Task: estimate the PET-MAD-S 1.6+D3(BJ) (machine-learned potential) result for AlGa$_{7}$As$_{7}$Sb (#160) (remark: without LO-TO splitting).
Answer: ω$_{max}$(Γ) 379 1/cm

Q: What does ωB97X give for Hg$_{4}$Mg$_{2}$Se$_{5}$S (#8) (+1.5% biaxial strain in the (100) plane)?
A: The calculated VBM–CBM gap is 5.23 eV.

When Ni4Mo (I4/m) is measured, the band gap is 0 eV (metallic, no gap).
Q: What does HSE12 give for D1a Ni$_{4}$Mo?
A: The calculated VBM–CBM gap is 0.00 eV.

Q: What does DFT (PBEsol) give for Pb$_{5}$SSe$_{2}$Te$_{2}$ (#160)?
A: The volume per atom is 29.7 Å³/atom.

Q: What does rev-vdW-DF2 give for SbSeS (#8)?
A: The bulk modulus B is 26 GPa.

Q: What does PBEsol+D3(BJ) give for MgCdSn2Sb4 (I-4)?
A: The volume per atom is 33.1 Å³/atom.

Task: estimate the DD-r2SCANH result for AlCd$_{2}$LiO$_{4}$ (#121).
Answer: calculated smallest valence-to-conduction band gap at the same k-point 4.138 eV

Q: What does DFT (r2SCAN) give for AgPdYMg (#216)?
A: The λ is 0.796 and the electron mean free path at room temperature is 4.422 nm.

Task: estimate the DFT (r2SCAN) result for hafnium ditelluride (#186) (at 3 GPa).
Answer: DOS within ~0.2 eV of E$_{F}$ 0.245 states/eV per atom

Task: estimate the LDA+U result for Au3VS3Se (R3m) (remark: without LO-TO splitting).
Answer: ω$_{max}$(Γ) 374 1/cm

Q: What does r2SCAN+D3(BJ) give for SrSb3 (C2/m)?
A: The volume per atom is 33.3 Å³/atom.

Task: estimate the MS-PBEl result for Ag2LuGaSe2Te2 (C2).
Answer: formation enthalpy -0.58 eV per atom

Task: estimate the DFT (PBEsol) result for ZnLuLi (#189).
Answer: crystal density 7.080 g/cm³, average nearest-neighbour interatomic distance 2.719 Å, lattice constant a 6.678 Å, cell parameter along the c axis 4.505 Å and average Li-site bond length (12 nearest neighbors) 2.993 Å

Task: estimate the PET-MAD-S 1.6 (machine-learned potential) result for PbSnSi$_{2}$O$_{8}$ (#35).
Answer: frequency of the lowest Γ-point optical mode (negative values denote imaginary frequencies) 120.0 1/cm, κ$_{l}$,avg (300 K) 7.471 W m-1 K-1 and orientation-averaged phonon thermal conductivity at room temperature for isotopically pure material 7.527 W m-1 K-1

Q: What does DFT (PBEsol) give for Cu$_{2}$ScMg (#225)?
A: The DOS within ~0.2 eV of E$_{F}$ is 0.690 states/eV per atom, the average Fermi velocity is 4.879 10⁵ m/s, the isotropic shear modulus μ (Hill approximation) is 40.73 GPa, the polycrystalline Young's modulus (Hill) is 106.0 GPa, the elastic constant C$_{11}$ is 122.7 GPa and the elastic constant C$_{12}$ is 72.20 GPa.

Q: What does HSE06+BSE give for ScAl3N4 (Amm2)?
A: The refractive index at λ = 589 nm from the Bethe–Salpeter equation is 2.395.

Task: estimate the DFT (r2SCAN) result for La5NaS8 (I-4).
Answer: volume per atom 24.0 Å³/atom

Q: What does HSE12s+SOC give for VPt (P4/mmm) (-1% biaxial strain in the (001) plane)?
A: The frequency of the lowest Γ-point optical mode (negative values denote imaginary frequencies) is 181.5 1/cm.

Q: What does DFT (r2SCAN) give for MgBa$_{3}$O (#221) (-1% biaxial strain in the (001) plane)?
A: The DOS within ~0.2 eV of E$_{F}$ is 0.887 states/eV per atom, the strain energy is 0.477 meV/atom and the mean in-plane stress (negative in compression) is -0.250 GPa.

Q: What does PET-OMAD-S (machine-learned potential) give for LiNaH$_{2}$S$_{2}$ (#5)?
A: The frequency of the lowest Γ-point optical mode (negative values denote imaginary frequencies) is 98.00 1/cm.

Task: estimate the DFT (r2SCAN) result for Hf4AlSiC2 (P-6m2).
Answer: crystal density 10.30 g/cm³, average nearest-neighbour interatomic distance 2.425 Å, lattice constant a 3.267 Å, cell parameter along the c axis 13.84 Å and average Hf-site bond length (3 nearest neighbors) 2.268 Å

Q: What does DSH give for AlRb$_{3}$H$_{6}$ (#225)?
A: The calculated smallest valence-to-conduction band gap at the same k-point is 5.835 eV.

Q: What does DFT (r2SCAN) give for MgCs$_{2}$I$_{2}$Br$_{2}$ (#139)?
A: The CBM effective mass is 0.40 m_0.

Task: estimate the DFT (PBEsol) result for Si$_{3}$GeSn$_{2}$ (#119).
Answer: Debye temperature (elastic) 352.3 K

Q: What does DFT (r2SCAN) give for ZnSiBi2 (I-42d) (remark: without LO-TO splitting)?
A: The ω$_{max}$(Γ) is 305 1/cm.

Q: What does DFT (r2SCAN) give for BiBaAs (#11)?
A: The volume per atom is 34.1 Å³/atom.

Task: estimate the optB88-vdW result for SiCN$_{2}$ (#31) (+1% biaxial strain in the (001) plane).
Answer: strain energy 2.930 meV/atom and mean in-plane stress (negative in compression) 4.641 GPa

Task: estimate the r2SCAN+rVV10 result for Cd$_{5}$SSe$_{3}$Te (#160).
Answer: directionally averaged hole effective mass (harmonic mean) 0.280 m_0

Task: estimate the DFT-LDA result for GaAl2PN2 (P3m1).
Answer: DOS within ~0.2 eV of E$_{F}$ 0.112 states/eV per atom

Task: estimate the DFT (r2SCAN) result for MAX-phase GaV$_{2}$C (+2.4% uniaxial strain along [11-20]) (remark: without LO-TO splitting).
Answer: ω$_{max}$(Γ) 703 1/cm

Task: estimate the DFT (r2SCAN) result for LiCuGa2Se4 (I-4) (+0.75% uniaxial strain along [110]) (remark: without LO-TO splitting).
Answer: ω$_{max}$(Γ) 362 1/cm

Q: What does DFT-LDA give for Bi$_{2}$ZrCu$_{2}$ (#164)?
A: The DOS within ~0.2 eV of E$_{F}$ is 0.389 states/eV per atom, the isotropic shear modulus μ (Hill approximation) is 15.86 GPa, the polycrystalline Young's modulus (Hill) is 43.04 GPa, the elastic constant C$_{11}$ is 121.8 GPa, the elastic constant C$_{12}$ is 63.66 GPa and the elastic constant C$_{13}$ is 22.36 GPa.